Computed values

- NiTiAs (space group P63/mmc, no. 194): hybrid DFT (HSE06) (remark: without LO-TO splitting) ω_max(Γ) 298 1/cm
- ordered Zn0.25Cd0.75Se0.5Te0.5 (space group Cmm2, no. 35): PET-OMat-S (machine-learned potential) (remark: without LO-TO splitting) ω_max(Γ) 169 1/cm
- Pd3Sc2Mg (space group P4/mmm, no. 123): hybrid DFT (HSE06) (remark: without LO-TO splitting) ω_max(Γ) 276 1/cm
- orthorhombic Sb2Se3 (space group Pnma), -3% biaxial strain in the (010) plane, other dimensions held: rVV10 (remark: without LO-TO splitting) ω_max(Γ) 204 1/cm; vs experiment: Sb2Se3 (Pnma): highest zone-centre phonon = 213 cm⁻¹ (at 300 K, by Raman spectroscopy, on a single crystal)
- Zn3HgMg2Te6 (space group P3m1, no. 156): DFT (PBEsol) (remark: without LO-TO splitting) ω_max(Γ) 284 1/cm
- ordered Mg0.5Zn0.5Se0.25Te0.75 (space group P-4m2, no. 115), on the lattice of Cd2Zn2SeTe3: DFT (r2SCAN) (remark: without LO-TO splitting) ω_max(Γ) 303 1/cm
- InPtMg (space group F-43m, no. 216): PET-OMAD-S (machine-learned potential) (remark: without LO-TO splitting) ω_max(Γ) 231 1/cm
- SnTi2 (space group I4/mmm, no. 139): PET-OMat-S (machine-learned potential) (remark: without LO-TO splitting) ω_max(Γ) 245 1/cm